- Zr3HfO8 (P-4m2), +3% biaxial strain in the (110) plane: HSE06@PBE calculated band-gap energy 6.1 eV
- potassium molybdenum chloride K₂MoCl₆ (Fm3̄m): MACE-MPA-0 (machine-learned potential) V/N 29 Å^3/atom [experiment: volume 26.55 Å³/atom (diffraction)]
- tin platinum selenide SnPt₃Se₈ (C2/m): GFN1-xTB (tight binding) N(E) within ~0.4 eV of E_F 0.305 states/eV per atom
- Co-Ag compound CoAg₃ (Pmm2), +3% axial strain in the [100] direction: PET-OMat-S (machine-learned potential) V/N 16 Å^3/atom
- SnSi₃CGe₃ (Cm): GGA-PBE heat of formation 0.3 eV atom⁻¹
- AlB2-type ScB₂, -1% axial strain in the [11̄00] direction: GGA-PBEsol cell length a 3.103 Å, c-axis lattice parameter 3.485 Å, D_calc 3.784 g/cm³, mean distance to the closest neighbouring atom 2.023 Å, minimum first-shell distance around B 1.787 Å, distance from boron to the furthest atom in its first coordination sphere 1.801 Å [experiment: unstrained ScB2 (P6/mmm): a = 3.148, c = 3.515 Å (295 K, quoted from earlier work); unstrained ScB2 (hexagonal, P6/mmm): density 3.67 g/cm³]
- MoSeTe (Pm), +1.6% biaxial strain parallel to (001): GGA-PBEsol calculated E_g (direct) 0.770 eV
- scandium aluminum nitride Sc₄AlN₅ (C2/m): PBEsol0 calculated E_g (direct) 3.090 eV